When intermetallic Fe3Co4Ga2 (P-3m1, No. 164) is calculated with GGA-PBEsol, the magnetic moment is 1.41 μ_B/atom. We ran GGA-PBEsol on intermetallic MnFeNi6 (P4/mmm, No. 123) and found that its DOS near E_F (about ±0.4 eV) is 0.926 states/eV per atom, its degree of spin polarisation around E_F is -16.17 % and its largest local magnetic moment (spin contribution) is 3.182 μ_B. We ran r²SCAN on the yttrium bismuth telluride Y4BiTe3 (Fmmm, No. 69) and found that its cell parameter a is 8.758 Å, its lattice parameter b is 8.791 Å, its c is 12.41 Å, its density is 6.584 g/cm3 and its mean NN distance is 3.102 Å. When RbLiZnTe2 (I-4m2) is calculated with r²SCAN, the compression modulus is 23 GPa. When Ga4GeSb2Te (Fmm2, No. 42) (ordered, space group Fmm2) is calculated with optB88-vdW, the calculated electronic band gap is 0.00 eV. We ran HSE06 on K2CuAuI6 (I4/mmm) (remark: doubtful: the result may have an error that comes from the set-up or the analysis) and found that its power reflection coefficient at 589 nm is 34.17 %. When cubic perovskite barium ruthenium trioxide (at 12 gigapascals) is calculated with HSEsol, the largest local magnetic moment (spin contribution) is 1.332 μ_B. We ran r²SCAN on Ce2HfO6 (P-3m1) (remark: doubtful) and found that its conduction-band effective mass is 4.46 m0. When monoclinic tetrathiafulvalene (C6H4S4) (+0.5% (001) biaxial strain) is calculated with PET-OMAD-S+D3(BJ) (machine-learned potential), the average volume per atom is 12.4 Å³ per atom. In the lab, unstrained C6H4S4 (P21/c) shows a volume of 13.85 Å³/atom (98 K, diffraction). We ran r²SCAN on CoPdFe6Pt2Ni6 (Cm) and found that its average volume per atom is 12.1 Å³ per atom. We ran r²SCAN on InGaAl3P5 (R3m) (+3.6% biaxial strain in the (0001) plane) and found that its average volume per atom is 22.6 Å³ per atom. We ran PET-OMat-S (machine-learned potential) on WPd4 (R-3m) and found that its ΔH_f is -0.03 eV atom⁻¹.